Calculated properties

Task: estimate the PBE result for Cd1 Co1 O3 (No. 123) (at 6 GPa).
Answer: D(E) averaged from about 0.2 eV below to about 0.2 eV above E<sub>F</sub> 0.620 states/eV per atom, spin polarisation near the Fermi level -74.05 % and highest spin moment of any atom 1.594 μ_B

Task: estimate the PBEsol result for Fe4 Ni3 Pt1 (No. 12) (-1% biaxial strain in the (001) plane).
Answer: D(E) averaged from about 0.2 eV below to about 0.2 eV above E<sub>F</sub> 0.621 states/eV per atom, spin polarisation near the Fermi level -34.80 %, highest spin moment of any atom 2.605 μ_B, energy difference ΔE with respect to the unstrained lattice 3.741 meV atom⁻¹ and mean in-plane stress σ<sub>∥</sub> (positive = tensile) -5.098 GPa

Task: estimate the PBE result for Pb1 Sn1 (No. 119).
Answer: D(E) averaged from about 0.2 eV below to about 0.2 eV above E<sub>F</sub> 0.584 states/eV per atom and average Fermi velocity 11.53 10⁵ m/s

Q: What does r2SCAN+rVV10 give for Mo3 Nb3 Ti2 (No. 25)?
A: The D(E) averaged from about 0.2 eV below to about 0.2 eV above E<sub>F</sub> is 1.175 states/eV per atom.

Q: What does LDA give for Cd1 Cu1 O2 (No. 160) (-0.5% uniaxial strain along [0001])?
A: The D(E) averaged from about 0.2 eV below to about 0.2 eV above E<sub>F</sub> is 0.842 states/eV per atom, the average Fermi velocity is 1.854 10⁵ m/s and the highest spin moment of any atom is 0.000 μ_B.

Q: What does PBEsol give for F1 H1 La1 (No. 216) (at 12 GPa)?
A: The D(E) averaged from about 0.2 eV below to about 0.2 eV above E<sub>F</sub> is 0.386 states/eV per atom and the average Fermi velocity is 4.714 10⁵ m/s.

Q: What does PBE give for B2 MgAg (Pm-3m) (+1.5% biaxial strain in the (111) plane)?
A: The D(E) averaged from about 0.2 eV below to about 0.2 eV above E<sub>F</sub> is 0.290 states/eV per atom and the average Fermi velocity is 12.80 10⁵ m/s.

Q: What does r2SCAN+rVV10 give for Ga2 Li1 Sc2 (No. 127) (+1.2% biaxial strain in the (100) plane)?
A: The D(E) averaged from about 0.2 eV below to about 0.2 eV above E<sub>F</sub> is 0.689 states/eV per atom.

Task: estimate the PBEsol+D3(BJ) result for Au1 Cu1 (No. 123) (on the lattice of CuIn).
Answer: D(E) averaged from about 0.2 eV below to about 0.2 eV above E<sub>F</sub> 0.328 states/eV per atom

Q: What does r2SCAN give for Hf1 Mo1 N2 (No. 187) (-3% uniaxial strain along [1-100])?
A: The D(E) averaged from about 0.2 eV below to about 0.2 eV above E<sub>F</sub> is 0.214 states/eV per atom and the average Fermi velocity is 2.970 10⁵ m/s.

Task: estimate the r2SCAN result for Fe1 Mn1 Ni1 Pd1 (No. 99).
Answer: D(E) averaged from about 0.2 eV below to about 0.2 eV above E<sub>F</sub> 0.610 states/eV per atom, average Fermi velocity 3.959 10⁵ m/s, spin polarisation near the Fermi level -57.99 % and highest spin moment of any atom 3.898 μ_B

Task: estimate the PBEsol result for Ag2 La1 Na1 Zn2 (No. 8) (+1.6% uniaxial strain along [010]).
Answer: D(E) averaged from about 0.2 eV below to about 0.2 eV above E<sub>F</sub> 0.588 states/eV per atom, energy difference ΔE with respect to the unstrained lattice 0.987 meV atom⁻¹ and tension-positive uniaxial stress 1.100 GPa

Task: estimate the r2SCAN result for In2 P1 Te1 (No. 74).
Answer: D(E) averaged from about 0.2 eV below to about 0.2 eV above E<sub>F</sub> 0.222 states/eV per atom

Task: estimate the PBE+D3(BJ) result for titanium disulfide (TiS<sub>2</sub>) (No. 164) (+3% biaxial strain in the (0001) plane, other dimensions held) (remark: doubtful).
Answer: D(E) averaged from about 0.2 eV below to about 0.2 eV above E<sub>F</sub> 0.137 states/eV per atom

Q: What does PBE give for Fe1 Mn1 Ni6 (No. 123) (+1% uniaxial strain along [001])?
A: The D(E) averaged from about 0.2 eV below to about 0.2 eV above E<sub>F</sub> is 0.732 states/eV per atom, the spin polarisation near the Fermi level is -29.39 % and the highest spin moment of any atom is 3.100 μ_B.

Task: estimate the AM05 result for fcc hafnium.
Answer: D(E) averaged from about 0.2 eV below to about 0.2 eV above E<sub>F</sub> 1.426 states/eV per atom, average Fermi velocity 4.711 10⁵ m/s, Voigt–Reuss–Hill shear modulus 48.59 GPa, Young's modulus E in the Hill approximation 126.8 GPa, stiffness matrix element C11 146.3 GPa and stiffness matrix element C12 89.46 GPa
Experimentally, Hf (P63/mmc) has a shear modulus of 56 GPa (293 K). Experimentally, Hf (alpha, hcp, P63/mmc) has a Young's modulus of 137 GPa (293 K).

Task: estimate the WC result for a 2D sheet of vanadium(III) oxybromide (VOBr).
Answer: D(E) averaged from about 0.2 eV below to about 0.2 eV above E<sub>F</sub> 0.775 states/eV per atom, spin polarisation near the Fermi level 99.81 % and highest spin moment of any atom 1.795 μ_B

Task: estimate the PBE result for Pt3 Zn5 (No. 25) (+0.75% biaxial strain in the (001) plane).
Answer: D(E) averaged from about 0.2 eV below to about 0.2 eV above E<sub>F</sub> 0.335 states/eV per atom, energy difference ΔE with respect to the unstrained lattice 0.911 meV atom⁻¹ and mean in-plane stress σ<sub>∥</sub> (positive = tensile) 1.513 GPa

Q: What does MS2 give for Hf2 Nb3 (No. 69) (+0.75% biaxial strain in the (100) plane)?
A: The D(E) averaged from about 0.2 eV below to about 0.2 eV above E<sub>F</sub> is 1.560 states/eV per atom.

Q: What does AM05 give for Fe2 O6 Sr1 Zr1 (No. 123) (at 12 GPa)?
A: The D(E) averaged from about 0.2 eV below to about 0.2 eV above E<sub>F</sub> is 0.491 states/eV per atom, the spin polarisation near the Fermi level is -50.49 % and the highest spin moment of any atom is 1.621 μ_B.

Task: estimate the PBE result for Pt3 Ru5 (No. 25) (+1% uniaxial strain along [100]).
Answer: D(E) averaged from about 0.2 eV below to about 0.2 eV above E<sub>F</sub> 1.193 states/eV per atom, energy difference ΔE with respect to the unstrained lattice 1.460 meV atom⁻¹ and tension-positive uniaxial stress 3.161 GPa

Task: estimate the PBE result for a sheet of YCl.
Answer: D(E) averaged from about 0.2 eV below to about 0.2 eV above E<sub>F</sub> 1.605 states/eV per atom

Task: estimate the PBE result for Ba1 Co1 O1 S1 (No. 63) (-2% biaxial strain in the (100) plane).
Answer: D(E) averaged from about 0.2 eV below to about 0.2 eV above E<sub>F</sub> 0.500 states/eV per atom, highest spin moment of any atom 2.201 μ_B, energy difference ΔE with respect to the unstrained lattice 6.372 meV atom⁻¹ and mean in-plane stress σ<sub>∥</sub> (positive = tensile) -2.653 GPa
In experiments on unstrained Ba1 Co1 O1 S1 (orthorhombic, BaZnSO type, Cmcm), the ordered moment is 2.75 μB (for Co, neutron powder diffraction).

Task: estimate the PBEsol+D3(BJ) result for Se4 Sn3 Te2 (No. 164) (remark: doubtful: the k-mesh, or the interpolation on it, may be too coarse).
Answer: D(E) averaged from about 0.2 eV below to about 0.2 eV above E<sub>F</sub> 0.281 states/eV per atom

Q: What does PBE give for Zr3P2S3 (P-62m) (-0.5% uniaxial strain along [0001])?
A: The D(E) averaged from about 0.2 eV below to about 0.2 eV above E<sub>F</sub> is 0.195 states/eV per atom, the energy difference ΔE with respect to the unstrained lattice is 0.219 meV atom⁻¹ and the tension-positive uniaxial stress is -0.637 GPa.

Q: What does PBE give for Y2Fe2AlSb (Amm2)?
A: The D(E) averaged from about 0.2 eV below to about 0.2 eV above E<sub>F</sub> is 0.968 states/eV per atom, the spin polarisation near the Fermi level is -8.80 % and the highest spin moment of any atom is 1.761 μ_B.

Q: What does PBE give for Mn1 Ru1 Se4 (No. 65)?
A: The D(E) averaged from about 0.2 eV below to about 0.2 eV above E<sub>F</sub> is 0.798 states/eV per atom, the spin polarisation near the Fermi level is 19.05 % and the highest spin moment of any atom is 2.980 μ_B.

Task: estimate the PBE+rVV10L result for Al3 Co1 Ni2 (No. 123).
Answer: D(E) averaged from about 0.2 eV below to about 0.2 eV above E<sub>F</sub> 0.498 states/eV per atom

Q: What does r2SCAN give for Ge1 Ir3 Ru1 Si3 (No. 146) (on the lattice of RuCo3GeSi3)?
A: The D(E) averaged from about 0.2 eV below to about 0.2 eV above E<sub>F</sub> is 0.465 states/eV per atom.

Task: estimate the PBE result for TaRh3 (Pm-3m) (on the lattice of TaCo3).
Answer: D(E) averaged from about 0.2 eV below to about 0.2 eV above E<sub>F</sub> 0.400 states/eV per atom, average Fermi velocity 6.752 10⁵ m/s, ħω_p (directional average) 6.651 eV and ρ<sub>0λ</sub> averaged over transport directions 8.434 10⁻¹⁶ Ω m²

Q: What does r2SCAN give for manganese (Mn) (No. 225) (remark: doubtful)?
A: The D(E) averaged from about 0.2 eV below to about 0.2 eV above E<sub>F</sub> is 1.322 states/eV per atom and the average Fermi velocity is 4.303 10⁵ m/s.

Task: estimate the LDA result for Hf1 Nb1 O6 Pb2 (No. 123) (at 5 GPa).
Answer: D(E) averaged from about 0.2 eV below to about 0.2 eV above E<sub>F</sub> 0.370 states/eV per atom